Computed values

When rutile MgF2 (P42/mnm) (started as Pnnm) is calculated with PBE, the V/N is 11.4 Å3/atom. In experiments on it, the volume is 10.73 Å³/atom (diffraction).
When Mg$_{3}$HgS$_{2}$Se$_{2}$ (P3m1, no. 156) ((11-20) biaxial strain, ε = -1%) is calculated with PBEsol, the V/N is 24.8 Å3/atom.
We ran HSEsol on indium gallium aluminum arsenide (InGa$_{3}$Al$_{2}$As$_{6}$) (P3m1, no. 156) and found that its theoretical direct gap E$_{g}$,dir is 1.070 eV.
When γ-MgH$_{2}$ (Pbcn, no. 60) ((001) biaxial strain, ε = -1%) is calculated with PBEsol, the hole conductivity effective mass (directional harmonic mean) is 1.184 mₑ.
We ran PBEsol on Ga3AlN4 (Amm2) and found that its a-axis lattice constant is 3.160 Å, its lattice parameter b is 6.319 Å, its unit-cell edge length c is 8.927 Å, its calculated density is 5.444 g/cm³, its avg. NN distance r$_{NN}$ is 1.918 Å and its shortest bond length from Al to its first coordination sphere is 1.898 Å.
We ran MACE-MPA-0 (machine-learned potential) on Ge3C (P63mc) (+1.5% biaxial strain in the (0001) plane) and found that its strain energy per atom is 4.305 meV atom⁻¹ and its average of the two in-plane principal stresses (tension taken as positive) is 2.676 GPa.
When copper bismuth oxide (CuBiO$_{2}$) (P4mm, no. 99) is calculated with PBE, the bulk modulus B is 47 GPa.
When Ni$_{2}$Co$_{2}$SiGe (P3m1, no. 156) is calculated with SevenNet-l3i5 (machine-learned potential), the formation energy per atom is -0.37 eV atom⁻¹.
We ran PBEsol on the Ru-Co-Ag compound Ru$_{3}$Co$_{6}$Ag$_{5}$ (P3m1, no. 156) and found that its formation energy per atom is 0.28 eV atom⁻¹.
When NaBiSe2 (Imma) is calculated with PBE+D3, the theoretical band gap is 0.00 eV.
We ran PET-MAD-S 1.6 (machine-learned potential) on cesium rubidium zirconium fluoride (CsRbZrF$_{6}$) (P3m1, no. 156) and found that its bulk modulus B is 27 GPa.
We ran SevenNet-0 (machine-learned potential) on CoCu3 (Cmmm) and found that its bulk modulus B is 147 GPa.
When lithium iron tin germanide (LiFe$_{6}$SnGe$_{3}$) (R3m, no. 160) ((0001) biaxial strain, ε = -1.6%) is calculated with PBEsol, the a-axis lattice constant is 4.972 Å, the unit-cell edge length c is 19.69 Å, the calculated density is 8.018 g/cm³, the avg. NN distance r$_{NN}$ is 2.435 Å, the shortest bond length from Fe to its first coordination sphere is 2.411 Å and the longest Fe bond length in the first coordination shell is 3.084 Å.
We ran PBEsol on Si$_{5}$Ge$_{2}$CSn$_{2}$ (Imm2, no. 44) and found that its longest Ge bond length in the first coordination shell is 2.433 Å.
We ran MACE-MPA-0 (machine-learned potential) on Sn$_{2}$GeSi$_{2}$ (R3m, no. 160) and found that its formation energy per atom is 0.15 eV atom⁻¹.
We ran MACE-MPA-0 (machine-learned potential) on the Mo-Ru-Al compound MoRu$_{2}$Al (Fm-3m, no. 225) and found that its longitudinal sound velocity v$_{l}$ (polycrystalline) is 6.243 km s⁻¹, its v$_{t}$ (polycrystal) is 2.769 km s⁻¹ and its Debye temperature from elastic constants is 383.4 K.